Calculated properties

AuCu4Ag [F-43m] by r2SCAN meta-GGA -> density of electronic states g(E) within roughly 0.2 eV on either side of the Fermi level 0.310 states/eV per atom
YPtP [P-6m2] by r2SCAN meta-GGA -> density of electronic states g(E) within roughly 0.2 eV on either side of the Fermi level 0.361 states/eV per atom, mean carrier speed at the Fermi energy 5.574 10⁵ m/s
silver(II) fluoride (AgF2) [P21/c], (001)-plane biaxial strain: +0.5% by GGA-PBEsol -> atomic volume 15.0 Å³ per atom; vs observed: unstrained AgF2 (Pbca): volume 13.59 Å³/atom (diffraction)
MgZn3Ge4As8 [P1] by GGA-PBEsol -> Debye temperature ΘD from the average sound velocity 305.6 K
TiO2 [I4/mmm] by DD-PBE0 -> calculated minimum vertical band gap 6.714 eV; vs observed: TiO2 (anatase, I41/amd): smallest direct gap 3.5 eV
Po3TeSe8 [C2] by HSE06+D3(BJ) -> electron band mass 0.11 m_0
tetra-auricupride (AuCu), -2% strain applied along the [100] axis by HSE06 hybrid DFT (remark: doubtful) -> strain-induced change in total energy 3.699 meV per atom
PdMgSn [F-43m] by GGA-PBEsol -> formation energy -0.56 eV atom⁻¹